Calculated properties

compound  symmetry  case  functional  result  expt.
Cu2ZnGeTe2S2  C2  -  GW (G0W0 from r2SCAN)  computed minimum direct band gap 0.95 eV; computed SOC-corrected band gap 0.91 eV; computed direct band gap with SOC 0.91 eV  -
Cs6YS4  No. 186  -  r2SCAN+rVV10  computed minimum direct band gap 0.75 eV  -
PbCu2O2  No. 15  on the r2SCAN structure  G0W0 from r2SCAN  computed minimum direct band gap 1.63 eV  band gap = 1.7 eV (powder, optical measurement)
Ba2CmTiO6  No. 225  -  HSE06 hybrid DFT  computed minimum direct band gap 1.29 eV  -
Aurivillius-phase calcium bismuth tantalate  No. 36  -  HSE06 hybrid DFT  computed minimum direct band gap 4.29 eV  -
CoV3O8  P1  -  r2SCAN+U  computed minimum direct band gap 0.90 eV  -
KCo2Se2  No. 139  -  HSE06 hybrid DFT  computed minimum direct band gap 1.41 eV  -
ZnO  R3m  -  GW (G0W0 from r2SCAN)  computed minimum direct band gap 3.02 eV; computed SOC-corrected band gap 2.99 eV; computed direct band gap with SOC 2.99 eV  ZnO (P63mc): band gap = 3.2 eV (bulk); ZnO (phase not stated): band gap = 3.2 eV (probably optical gap)
CuAuAl2O4  No. 187  -  GW (G0W0 from r2SCAN)  computed minimum direct band gap 3.22 eV; QP renormalization factor Z_VBM 0.74; QP weight at the CBM 0.75; computed SOC-corrected band gap 2.30 eV; computed direct band gap with SOC 2.91 eV  -
tetragonal scheelite bismuth vanadate  No. 88  on the r2SCAN structure  G0W0 from PBE  computed minimum direct band gap 3.40 eV  -
gallium antimonide (GaSb)  -  on the r2SCAN+rVV10 structure  an optimally tuned hybrid with spin-orbit coupling  computed minimum direct band gap 0.54 eV  band gap = 0.7 eV (zincblende, 300 K)
CuZn3InS5  P1  -  GW (G0W0 from r2SCAN)  computed minimum direct band gap 2.31 eV; computed SOC-corrected band gap 2.30 eV; computed direct band gap with SOC 2.30 eV  -
Pb2V2O5(SeO3)2  No. 2  on the r2SCAN structure  G0W0 from r2SCAN, plus r2SCAN's shift by spin-orbit coupling  computed minimum direct band gap 4.06 eV  -
BaLa2ZnO5  I4/mcm  -  GW (G0W0 from r2SCAN)  computed minimum direct band gap 5.32 eV; computed SOC-corrected band gap 5.09 eV; computed direct band gap with SOC 5.32 eV  optical gap = 4.7 eV (roughly, from a Tauc plot for an indirect gap, at an unstated temperature, by diffuse reflectance, on a powder)
half-Heusler LuNiSb  No. 216  -  GW (G0W0 from r2SCAN)  computed minimum direct band gap 1.41 eV; computed SOC-corrected band gap 0.46 eV; computed direct band gap with SOC 1.34 eV  -
Cu2ZnSnSe3S  No. 1  -  GW (G0W0 from HSE06)  computed minimum direct band gap 1.17 eV; computed SOC-corrected band gap 1.16 eV; computed direct band gap with SOC 1.16 eV  Cu2ZnSn(S0.25Se0.75)4 (alloy, kesterite, I-4): optical gap = 1.1 eV (film, solar cell absorber, S/(S+Se) ratio by EDS, external quantum efficiency)
ZnCrF6  R-3  -  GW (G0W0 from r2SCAN)  computed minimum direct band gap 2.97 eV; computed SOC-corrected band gap 2.88 eV  -
PbCuAsS3  No. 31  on the r2SCAN structure  G0W0 from r2SCAN, plus r2SCAN's shift by spin-orbit coupling  computed minimum direct band gap 1.37 eV  band gap = 1.33 eV (295 K)
Ruddlesden–Popper Sr3Ti2O7  No. 139  on the r2SCAN structure  G0W0 from r2SCAN  computed minimum direct band gap 3.98 eV  -
Zn2OsCl8  No. 2  -  HSE06 hybrid DFT  computed minimum direct band gap 1.72 eV  -
CoAsS  Pca21  -  GW (G0W0 from r2SCAN)  computed minimum direct band gap 1.57 eV; QP renormalization factor Z_VBM 0.74; QP weight at the CBM 0.70; computed SOC-corrected band gap 1.33 eV; computed direct band gap with SOC 1.55 eV  band gap = 0.6 eV (cobaltite, 298 K)
MgVO3  No. 2  -  HSE06 hybrid DFT  computed minimum direct band gap 3.04 eV  -
Sr5P3  C2/m  -  r2SCAN+rVV10  computed minimum direct band gap 0.33 eV  -
Cs2AgAuCl6  No. 139  -  GW (G0W0 from r2SCAN)  computed minimum direct band gap 1.25 eV; computed SOC-corrected band gap 1.20 eV; computed direct band gap with SOC 1.27 eV  -